DFT results

r²SCAN gives Ni₂Cu₅Zn₄ (space group C2/m) an E_form of -0.12 eV atom⁻¹.
r²SCAN gives PaIr (space group Cmcm) an E_form of -0.97 eV atom⁻¹.
r²SCAN gives LiCaRu₄As₄ (space group P4mm) an E_form of -0.43 eV atom⁻¹.
r²SCAN gives CuS (space group P63mc) an E_form of -0.26 eV atom⁻¹. As measured, CuS (covellite, P63/mmc) has a formation enthalpy of -53.1 kJ/mol (298.15 K).
r²SCAN gives ordered In₀.₂₅Ga₀.₇₅N (space group Pmn2₁) an E_form of -0.50 eV atom⁻¹.
r²SCAN gives BaSc₂Ti₃Ru₄ (space group P4/nmm) an E_form of -0.59 eV atom⁻¹.
r2SCAN+rVV10 predicts that U₂N₂ICl (space group P4mm) has an E_form of -1.83 eV atom⁻¹.
GGA-PBE predicts that La2Sb (space group I4/mmm) has an E_form of -0.91 eV atom⁻¹. Experimentally, it has a formation enthalpy of -293.8 kJ/mol (300 K, direct-reaction isoperibol calorimetry).